Task: estimate the SevenNet-0 (machine-learned potential) result for the Fe-Ni-Zn-Al compound FeNi3ZnAl3 (P4mm) (remark: without LO-TO splitting).
Answer: top zone-centre optical mode 332 cm^-1

Task: estimate the DFT (r2SCAN) result for Al2 As3 Ga2 Sb1 (P-4m2).
Answer: calculated max. energy gap near E_F 1.144 eV and calculated occupied-unoccupied gap 1.144 eV

Task: estimate the DFT (PBEsol) result for a (010) slab of palladium nickel silicide (PdNiSi2) (Pmn2_1) (16.1 Å thick film).
Answer: electron work function 4.84 eV

Task: estimate the DFT (r2SCAN) result for a neutral Al interstitial (Al_i) in indium aluminum arsenide (In5AlAs6) (P3m1) (36 atoms/cell).
Answer: largest host-atom relaxation distance 0.682 Å

Q: What does HSE06@PBE give for a Cd2 S1 Se1(11-20) slab (P3m1) (4.2 Å thick film)?
A: The calculated E_g^dir is 3.123 eV.

Q: What does DFT (PBE) give for a neutral S interstitial (S_i) in S1 Te3 Zn4 (P-43m) (32 atoms per supercell, pure elements as reference) (remark: doubtful: it includes the strain energy of another functional's geometry)?
A: The formation energy is 1.36 eV.

Q: What does DFT (PBE) give for a (10-10) slab of Rb2SnF6 (rubidium hexafluorostannate) (P-3m1) (21.4 Å thick film)?
A: The average nearest-neighbor distance is 2.223 Å, the distance between the top and bottom atomic planes of the slab is 19.49 Å and the shortest interatomic distance d_min is 1.993 Å.

Task: estimate the DFT (PBEsol) result for the (100) surface of monoclinic InGaO3 (C2/m) (6.4 Å film).
Answer: electron affinity 4.87 eV

Q: What does revPBE give for a Nb dopant on a Ti site (Nb_Ti) in TiO2 (titanium dioxide) (I4/m) (1 out of 12) (remark: doubtful: it includes the strain energy of another functional's geometry)?
A: The energy of substitution is 1.17 eV.

Q: What does HSE06@PBE give for B2 Ca1 H8 (P4_2/m)?
A: The calculated max. energy gap near E_F is 6.574 eV and the calculated occupied-unoccupied gap is 6.574 eV.

Task: estimate the DFT (PBE) result for a (100) slab of indium gallium arsenide (In2GaAs3) (I-4m2) (4.2 Å thick film).
Answer: calculated E_g^dir 1.146 eV

Measurements on bulk WMoSe4 (alloy, P63/mmc) find a smallest direct gap of 1.56 eV (optical absorption at room temperature).
Task: estimate the HSE06@PBE result for an ultrathin sheet of tungsten molybdenum selenide (WMoSe4) (C2/m) (layer count 2).
Answer: calculated E_g^dir 1.819 eV

Task: estimate the DFT (PBEsol) result for a N dopant on an O site (N_O) (next to 3 In and 1 Zn) in cadmium zinc indium oxide (CdZnIn4O8) (F-43m) (6.25% N doping).
Answer: total magnetic moment per cell 0.999 Bohr magnetons and maximum atom-resolved spin moment 0.414 Bohr magnetons

Q: What does DFT (PBEsol) give for hafnium titanium molybdenum nitride (HfTi2MoN2) (C2) (remark: doubtful: the cell and its end members may not have kept one structure)?
A: The Ti3MoN2–Hf3MoN2 mixing energy (Imm2 endmembers as reference) is 5.498 meV atom⁻¹.

Q: What does DFT (PBE) give for a neutral Bi monovacancy (V_Bi) in Bi2O2Se (bismuth oxyselenide) (I4/mmm) (25 atoms/cell)?
A: The mean outward displacement of first-shell atoms from the defect site is 0.173 Å and the largest host-atom relaxation distance is 0.175 Å.

Q: What does SevenNet-0 (machine-learned potential) give for a (010) slab of lautite (CuAsS) (3.8 Å thick film)?
A: The surface energy per unit area is 0.26 J/m2.

Task: estimate the DFT (PBEsol) result for Al substituting for Si (site 1 of 5) in W3GeSi5 (Cm) (1 in 15).
Answer: a-axis lattice constant 8.551 Å, b-axis lattice constant 3.220 Å, c-axis lattice parameter 9.673 Å, average bond length at the dopant site (10 nearest neighbors) 2.646 Å and relative change in volume per atom 0.531 %

Q: What does MACE-MPA-0 (machine-learned potential) give for indium gallium oxide (InGa3O6) (Cm)?
A: The formation enthalpy is -1.93 eV atom⁻¹.

Task: estimate the DFT (PBE) result for a (110) slab of niobium iron cobalt silicide (NbFeCoSi) (F-43m) (6.2 Å thick film).
Answer: density of states within about 0.2 eV of the Fermi energy 0.861 states/eV per atom, spin polarisation of the electronic states near the Fermi level -2.39 % and maximum atom-resolved spin moment 0.114 Bohr magnetons

Q: What does HSE06@PBE give for the (001) surface of NaSbO2 (C2/c) (6.6 Å film)?
A: The valence band maximum below the vacuum level is 5.52 eV.

Q: What does optB88-vdW give for an ultrathin sheet of Ca1 Si1 Te3 (R3m) (layer count 2)?
A: The density of states within about 0.2 eV of the Fermi energy is 0.726 states/eV per atom.

When Cr2S3 (R-3) is measured, the ordered moment is 1.72 μB (β, for Cr, 4.2 K, Cr I site).
Task: estimate the MS2 result for rhombohedral chromium sesquisulfide (R-3).
Answer: maximum atom-resolved spin moment 2.766 Bohr magnetons

Task: estimate the DFT (PBE) result for Cd3MgZn2S4Se2 (P3m1).
Answer: directionally averaged hole effective mass (harmonic mean) 0.388 m₀ and Cd3Zn3S4Se2–Cd3Mg3S4Se2 mixing energy (P3m1 endmembers as reference) 12.96 meV atom⁻¹

Task: estimate the hybrid DFT (HSE06) result for a Ge2 Si3(110) slab (C2/m) (H-terminated 7.7 Å slab).
Answer: calculated energy band gap 2.19 eV

Q: What does MACE-MPA-0 (machine-learned potential) give for the Co-Cu compound CoCu (P-3m1) (remark: without LO-TO splitting)?
A: The top zone-centre optical mode is 247 cm^-1.

Task: estimate the DFT (PBE) result for an anatase hafnia(001) slab (7.9 Å thick film).
Answer: average nearest-neighbor distance 2.068 Å, distance between the top and bottom atomic planes of the slab 6.297 Å and shortest interatomic distance d_min 2.061 Å

Task: estimate the DFT (r2SCAN) result for a (110) slab of hafnium titanium nitride (HfTiN2) (P4/mmm) (6.6 Å thick film).
Answer: surface energy per unit area 1.58 J/m2

Q: What does hybrid DFT (HSE06) give for a thin (11-20)-oriented layer of Al2 C1 Te1 (roughly 7 angstroms thick, using the ordered phase's crystallographic axes)?
A: The electron affinity is 3.64 eV.

Q: What does DFT (PBEsol) give for a (11-20) slab of tantalum niobium carbide (TaNbC2) (R-3m) (6.3 Å thick film)?
A: The surface energy per unit area is 3.54 J/m2.

Task: estimate the DFT (LDA) result for a Te dopant on a Se site (Te_Se) in Mg4 P2 Se1 (P4/mmm) (1 out of 4).
Answer: density of states within about 0.4 eV of the Fermi energy 0.412 states/eV per atom

Task: estimate the DFT (PBE) result for In2AlAsSb2 (P3m1).
Answer: volume 31.8 Å^3/atom

Measurements on SnSSe (alloy, P-3m1) find a band gap of 1.59 eV (nanostructure, diffuse reflectance).
Q: What does hybrid DFT (HSE06) give for SnSSe (P3m1)?
A: The calculated energy band gap is 1.42 eV.